Calculated properties

compound  space group  case  theory  remark  result  experiment
IrVO4  P-421m  -  DFT (PBE)  -  bulk elastic modulus 239 GPa  -
CuZnFe4O8  R3m  -  DFT (r2SCAN)  the magnetic order is undecided  net magnetization 0.79 μ_B/atom  Cu0.5Zn0.5Fe2O4 (alloy, Fd-3m): saturation moment per atom = 0.671 μB
CuAuF5  P-1  -  DFT (PBE)  -  theoretical density 5.63 g/cm^3; decomposition energy (negative if stable) -2 meV per atom; cohesive energy 3.02 eV/atom  -
chromium(II,III) fluoride (Cr2F5)  Imma  -  DFT (PBE)  -  theoretical density 2.84 g/cm^3; decomposition energy (negative if stable) 64 meV per atom; cohesive energy 4.46 eV/atom  -
BaAu  Pnma  -  DFT (PBE)  -  net magnetization 0.00 μ_B/atom  -
SnGeSe2  P21/m  -  hybrid DFT (HSE06)  -  calculated direct band gap 1.50 eV  -
Heusler Co2FeGa  -  -  DFT (r2SCAN)  -  shear elastic modulus 105 GPa; modulus of elasticity in tension 269 GPa  -
Cr5Ga  C2/m  double counting: following, kelvin: 600  PBEsol+DMFT at 600 K, paramagnetic  -  DMFT gap in the paramagnetic phase 0.0 eV; m*/m_band (DMFT) 1.5; Sommerfeld parameter γ per f.u. in dynamical mean-field theory (DMFT) 23.5 mJ/(mol K²); largest long-lived local moment of the paramagnet along a single axis from dynamical mean-field theory 0.6 Bohr magnetons; largest single-axis instantaneous local moment from dynamical mean-field theory 2.14 Bohr magnetons  -
Tb2Ir2Al  Immm  -  DFT (r2SCAN)  -  theoretical density 12.00 g/cm^3; density of states at the Fermi energy 0.451 per eV per atom  -
MnVF5  C2/m  -  r2SCAN+U  -  average volume per atom 13.6 Å³ per atom  -
rhodium vanadate (RhVO4)  P2/c  -  hybrid DFT (HSE06)  -  calculated direct band gap 1.41 eV  -
RbTl2InF6  R-3  -  hybrid DFT (HSE06)  -  calculated direct band gap 5.62 eV; theoretical density 5.82 g/cm^3; decomposition energy (negative if stable) 0 meV per atom  -
Y2Tl  P63/mmc  -  DFT (r2SCAN)  -  theoretical density 7.47 g/cm^3; decomposition energy (negative if stable) 29 meV per atom; cohesive energy 3.84 eV/atom; density of states at the Fermi energy 0.80 per eV per atom  -
diamond-cubic Ge  Fd-3m  -  DFT (PBE)  -  ΔHf 0.00 eV/atom  -
copper(III) fluoride (CuF3)  R-3  -  r2SCAN+rVV10  -  theoretical density 4.23 g/cm^3; decomposition energy (negative if stable) 60 meV per atom; cohesive energy 3.34 eV/atom  -
NaLiY2Te4  Imma  -  DFT (r2SCAN)  -  theoretical density 4.91 g/cm^3; decomposition energy (negative if stable) 7 meV per atom; cohesive energy 4.05 eV/atom  -
Sr3MnAsF5  P4/nmm  -  r2SCAN+U  -  ΔHf -3.42 eV/atom  -
Zr3Pt2CuAl3  P-62m  -  DFT (r2SCAN)  -  average volume per atom 17.4 Å³ per atom  -
SrCu3  P-62m  -  DFT (r2SCAN)  -  average volume per atom 20.8 Å³ per atom  -
MgIr3B2  P6/mmm  -  DFT (r2SCAN)  -  ΔHf -0.42 eV/atom  -
Be4Si2O7(OH)2  Cmc21  -  r2SCAN+rVV10  -  theoretical density 2.66 g/cm^3; decomposition energy (negative if stable) -5 meV per atom; cohesive energy 5.97 eV/atom  density = 2.603 g/cm³ (bertrandite, natural mineral, water content above ideal)
K2MgCdBr6  P21/m  -  G0W0 with the Bethe-Salpeter equation (from r2SCAN)  -  lowest direct exciton energy (G0W0+BSE) 4.94 eV; calculated exciton binding energy included in the optical gap 0.73 eV  -
lithium permanganate (LiMnO4)  Cmcm  -  the RPA on the volume (on PBEsol's orbitals)  -  V0 (RPA) 12.31 Å³ per atom  volume = 12.27 Å³/atom (diffraction)
LaO  R-3m  -  DFT (PBE)  -  ΔHf -2.72 eV/atom  -
Ba2Zn2Pt2F3  P4/nmm  -  DFT (r2SCAN)  -  calculated band-gap energy 0.00 eV  -
MnNb2S4  Pnnm  -  HSE06+D3  -  net magnetization 0.00 μ_B/atom  -
Fe2VSi  Fm-3m  -  DFT (PBE)  -  ΔHf -0.49 eV/atom  -
ilmenite-type NaMgCl3  -  -  DFT (r2SCAN)  -  net magnetization 0.00 μ_B/atom  -
CuPdGaGeSe4  I-4  -  r2SCAN+rVV10  -  theoretical density 5.81 g/cm^3; decomposition energy (negative if stable) 174 meV per atom; cohesive energy 3.61 eV/atom; density of states at the Fermi energy 0.02 per eV per atom  -
Ca6PtCd3  Immm  -  DFT (r2SCAN)  -  theoretical density 4.30 g/cm^3; decomposition energy (negative if stable) 46 meV per atom; cohesive energy 2.58 eV/atom; density of states at the Fermi energy 0.58 per eV per atom  -
Cs2ZnSn  Cmcm  -  DFT (r2SCAN)  -  net magnetization 0.00 μ_B/atom  -
CsKNaSb  P-6m2  -  DFT (PBE)  -  average volume per atom 57.1 Å³ per atom  -